monoclinic La<sub>4</sub>SiGeBr<sub>4</sub> (P2/m, No. 10); PBEsol+D3; mixing energy relative to La<sub>2</sub>SiBr<sub>2</sub> and La<sub>2</sub>GeBr<sub>2</sub> in the R-3m structure: 0.036 meV atom⁻¹
orthorhombic Fe<sub>2</sub>CuSrF<sub>8</sub> (Cmmm, No. 65); DFT-PBEsol; largest atomic spin magnetic moment: 3.551 Bohr magnetons
orthorhombic Rh<sub>5</sub>V (Cmmm, No. 65); DFT-PBEsol; ΔE<sub>f</sub>: -0.27 eV per atom
Y2Sc3InN6 (Pm), neutral Sc vacancy (site 1 of 3), 24-atom cell, from the pure elements; PET-OMat-S (machine-learned potential); formation enthalpy: 8.38 eV
(101)-oriented tetragonal Ni<sub>2</sub>Rh<sub>4</sub>Ti<sub>2</sub>B surface (I4/mmm, No. 139), slab thickness = 8.8 Å; DFT-PBEsol; surface energy: 2.49 J/m^2
(11-20)-oriented trigonal BiSnAuPd surface (P3m1, No. 156), slab thickness = 8.6 Å; DFT-HSE06; WF: 4.46 eV
HfVCo4 (F-43m), Sc substituting for Hf, 1 in 4; OFR2; near-Fermi-level density of states (DOS, window half-width ≈ 0.4 eV): 1.347 states/eV per atom; near-E<sub>F</sub> spin polarization: 3.17 %; largest atomic spin magnetic moment: 1.295 Bohr magnetons
triclinic In<sub>2</sub>AuAgMg<sub>2</sub>Te<sub>6</sub> (P1, No. 1); MACE-MPA-0+D3(BJ) (machine-learned potential); K<sub>0</sub>: 43 GPa
tetragonal Bi<sub>2</sub>Mn<sub>2</sub>Ba (I4/mmm, No. 139); DFT-PBEsol (remark: not the ground state); near-Fermi-level density of states (DOS, window half-width ≈ 0.4 eV): 0.837 states/eV per atom; near-E<sub>F</sub> spin polarization: -40.96 %; largest atomic spin magnetic moment: 3.795 Bohr magnetons [measured: ordered moment 3.83 μB (ThCr2Si2-type, single crystal, for Mn, 4 K, single-crystal neutron diffraction)]
monoclinic TiTa<sub>5</sub>C<sub>5</sub>Si (Cm, No. 8), neutral interstitial H atom (H<sub>i</sub>), 36-atom host supercell, chemical potentials taken from the elemental phases; r²SCAN+SOC (remark: doubtful: it includes the strain energy of another functional's geometry); formation enthalpy: 0.42 eV
Cd5SeTe4 (I-4); DFT-HSE06; computed energy gap: 1.42 eV [measured: Cd5SeTe4 (alloy, F-43m): band gap 1.43 eV (photoluminescence)]
(100)-oriented tetragonal Cu<sub>2</sub>PtCo surface (I-4m2, No. 119), slab thickness = 7.4 Å; DFT-r2SCAN; mean distance to the closest neighbouring atom: 2.561 Å; z<sub>max</sub> − z<sub>min</sub> of the slab's atomic positions: 5.594 Å; minimum atomic pair distance r<sub>min</sub>: 2.549 Å
tetragonal WGe<sub>2</sub> (I4/mmm, No. 139), Hf incorporated on the W sublattice (Hf<sub>W</sub>), 1/9 substitution; DFT-PBEsol; near-Fermi-level density of states (DOS, window half-width ≈ 0.4 eV): 0.297 states/eV per atom
Co<sub>2</sub>TeO<sub>3</sub>Cl<sub>2</sub>, Se incorporated on the O sublattice (Se<sub>O</sub>) (site 2 of 2) in a sheet, 1/12 substitution; DFT-r2SCAN; total magnetic moment per cell: 24 Bohr magnetons; largest atomic spin magnetic moment: 2.638 Bohr magnetons
HgTe (F-43m), Ni substituting for Hg, 1 in 16; MS-PBEl (remark: doubtful: the moment doesn't fit the electron count, so bands are partly filled on this k-mesh); total magnetic moment per cell: 1.24 Bohr magnetons; largest atomic spin magnetic moment: 0.822 Bohr magnetons
(11-20)-oriented rhombohedral Y<sub>3</sub>Se<sub>2</sub> surface (R-3m, No. 166), slab thickness = 5.8 Å; PET-OMAD-S (machine-learned potential); surface energy: 0.98 J/m^2
monoclinic Hf<sub>4</sub>In<sub>2</sub>ScN<sub>7</sub> (C2/m, No. 12), neutral Hf vacancy (V<sub>Hf</sub>) (site 1 of 2), 28-atom host supercell, chemical potentials taken from the elemental phases; DFT (LDA) (remark: doubtful: it includes the strain energy of another functional's geometry); formation enthalpy: 3.27 eV
(100)-oriented tetragonal CuRhScSi<sub>2</sub> surface (I-4m2, No. 119), slab thickness = 5.7 Å; PET-OMAD-S (machine-learned potential); surface energy: 1.85 J/m^2
AsP, Si incorporated on the As sublattice (Si<sub>As</sub>) in a sheet, 1/24 substitution; DFT-HSE06; WF: 5.14 eV
orthorhombic SnMn<sub>3</sub>N (Cmcm, No. 63); DFT-PBEsol; computed energy gap: 0.00 eV
Ga<sub>2</sub>InAu<sub>4</sub>, (10-11) film, ~11 Å thick, indexed on the ordered crystal's axes, outermost Ga replaced by Al; DFT-HSE06; WF: 4.38 eV
ZrAg2In (P4mm); MS-PBEl; near-Fermi-level density of states (DOS, window half-width ≈ 0.2 eV): 0.580 states/eV per atom; average v<sub>F</sub>: 4.990 10⁵ m/s
rhombohedral FeBiO<sub>3</sub> (R3c, No. 161), Pd incorporated on the Fe sublattice (Pd<sub>Fe</sub>), 1/6 substitution; PBEsol+DMFT; maximum PM-phase persistent d-shell moment: 4.685 Bohr magnetons; largest unscreened (instantaneous) d-shell local moment: 4.714 Bohr magnetons
BaPtS6 (P-1); DFT-PBEsol; volume: 28.5 Å3/atom
Mn2GeI6 (P-31m); r²SCAN+rVV10 (remark: not the ground state); unit cell dimension a: 7.208 Å; unit-cell edge length c: 6.838 Å
ZrNi5As (P4/mmm), neutral Ni-on-Zr antisite, 28-atom cell, from the pure elements; optB86b-vdW (remark: doubtful: it includes the strain energy of another functional's geometry); formation enthalpy: 1.96 eV
(100)-oriented tetragonal AlAu<sub>2</sub>La<sub>2</sub> surface (P4/mbm, No. 127), slab thickness = 11.8 Å; DFT-PBEsol; WF: 2.71 eV
(010)-oriented monoclinic CrAgSrTe<sub>3</sub> surface (P2<sub>1</sub>/m, No. 11), slab thickness = 4.2 Å; r²SCAN+rVV10 (remark: doubtful: it includes the strain energy of another functional's geometry); surface energy: 0.50 J/m^2
monoclinic ZnCd<sub>3</sub>S<sub>3</sub>Se (Cm, No. 8), Ga incorporated on the Zn sublattice (Ga<sub>Zn</sub>), 1/4 substitution; DFT-PBEsol; ΔE<sub>sub</sub>: 0.99 eV
tetragonal PdZr<sub>2</sub>Sb<sub>3</sub> (P-4m2, No. 115); DFT (LDA); near-Fermi-level density of states (DOS, window half-width ≈ 0.4 eV): 0.546 states/eV per atom
1T-PtSe2 (P-3m1), Au substituting for Pt, 1 in 9; r²SCAN+rVV10; near-Fermi-level density of states (DOS, window half-width ≈ 0.4 eV): 0.293 states/eV per atom
rhombohedral AgRb<sub>5</sub>Sb<sub>2</sub> (R-3m, No. 166); DD-RSH-CAM; computed widest DOS gap near the Fermi level E<sub>F</sub>: 1.407 eV; computed E<sub>LUMO</sub> − E<sub>HOMO</sub>: 1.407 eV